First-principles data

compound & space group & system & functional & remark & result & measured \\
\hline
monoclinic Gd2W4O15 & P21/c & - & r2SCAN & - & energy of formation -2.71 eV/atom & - \\
tetragonal Cs4TlI5 & I4 & neutral I vacancy defect & r2SCAN+rVV10 & - & change of the net moment by a vacancy 1 μB & - \\
orthorhombic CsCu2VSe4 & Ama2 & - & r2SCAN & - & density 4.83 g/cm³; energy above competing phases -24 meV/atom; cohesive energy 3.77 eV/atom & - \\
MgCdSe2 & Pna21 & - & the study of doping limits (r2SCAN+rVV10, against HSE06's band edges) & - & p-type doping limit above the valence-band top 0.11 eV; n-type doping limit below the conduction-band bottom -0.38 eV; higher doping limit 0.11 eV & - \\
monoclinic BiNiO(AsO4) & P21/c & - & r2SCAN+U & - & density 6.49 g/cm³; energy above competing phases 19 meV/atom & - \\
monoclinic TaTe2 & C2/m & - & r2SCAN+D4 & - & shear modulus 24 GPa; Young's modulus 59 GPa & - \\
hexagonal Mn3Ge & P63/mmc & - & r2SCAN & - & density 7.22 g/cm³; energy above competing phases 36 meV/atom; cohesive energy 3.51 eV/atom; states at Fermi level 0.59 per eV per atom & - \\
B20 RuGe & P213 & - & r2SCAN+rVV10 & - & volume 14.2 Å³/atom & - \\
monoclinic AlSbI6 & P21/m & - & r2SCAN+rVV10 & - & volume 49.6 Å³/atom & AlSbI6 (C2/m): volume 43.04 Å³/atom (diffraction) \\
chalcopyrite TlCuS2 & - & - & r2SCAN & - & volume 22.3 Å³/atom & volume 21.87 Å³/atom (diffraction) \\
rhombohedral YB & R-3m & - & r2SCAN & - & shear modulus 36 GPa; Young's modulus 95 GPa & - \\
triclinic Ba2Zr3ReF20 & P1 & - & HSE06 & - & computed least direct gap 5.20 eV & - \\
monoclinic Sc5ZrN4 (11-2) surface & C2/m & - & r2SCAN & - & surface energy 1.35 J/m2 & - \\
RbMgAuS2 & Cmme & - & HSE06 & - & computed band gap 3.08 eV & - \\
rhombohedral Al2S3 (0001) surface & R-3m & - & r2SCAN+D4 & - & surface energy 0.12 J/m2 & - \\
orthorhombic Nd2Te5 (010) surface & Cmcm & - & r2SCAN+D4 & - & work function 5.06 eV & - \\
orthorhombic InTaO4 & Cmcm & - & r2SCAN & - & computed band gap 3.67 eV & - \\
K24Ag7RhF48 & P-1 & - & r2SCAN & the magnetic order is undecided & net moment 0.13 μB/atom & - \\
monoclinic Mg2ZnTe3 & Cc & Cl interstitial defect & r2SCAN+rVV10 & may include the filling of a band & binding energy of one added Cl atom 0.00 eV & - \\
Li2LaCu4 & I4/mmm & - & r2SCAN & - & net moment 0.00 μB/atom & - \\
tetragonal CuAu8 & I4/mmm & - & r2SCAN & - & net moment 0.00 μB/atom & - \\
trigonal SrZn2Sb2 & P-3m1 & - & r2SCAN & - & net moment 0.00 μB/atom & - \\
tetragonal Mg2HgCdS4 & I-42m & - & r2SCAN & - & shear modulus 18 GPa; Young's modulus 49 GPa & - \\
Sr2Ru2O7 & Fd-3m & - & r2SCAN & - & energy of formation -1.89 eV/atom & - \\
Dy3Mn2Co7 & R-3m & (0001) surface & r2SCAN & - & work function 2.80 eV & - \\
monoclinic Rh4GeAs3 (001) surface & Pm & - & r2SCAN & - & surface energy 1.12 J/m2 & - \\
rhombohedral Ti2In2N & R-3m & Cl interstitial defect & r2SCAN & - & volume that one added Cl atom takes up 25.6 Å³; change of the cell's net moment with one Cl atom added 0.00 μB & - \\
monoclinic Sc2CuGe & P21/m & - & r2SCAN & - & energy of formation -0.62 eV/atom & - \\
8H-SiC & P63mc & Cu on Si's site & r2SCAN, against HSE06's band edges & - & defect's donor level, below the conduction-band bottom 2.15 eV; defect's acceptor level, above the valence-band top 1.51 eV; defect's deepest level, from the nearer band edge 1.15 eV; peak of the defect's emission 1.30 eV; defect's classical barrier to capture 2.08 eV & - \\
tetragonal TmAgMo2O8 (101) surface & P4/nnc & - & HSE06, as a correction to r2SCAN & 4f levels left out & electron affinity by HSE06 4.71 eV; ionisation energy by HSE06 at the most stable face 8.99 eV & - \\
Tl24SrZn7Cl40 & I-4m2 & (101) surface & r2SCAN & - & surface energy 0.16 J/m2 & - \\
tetragonal Eu2CuH6 & I4/mmm & - & r2SCAN & - & net moment 0.00 μB/atom & - \\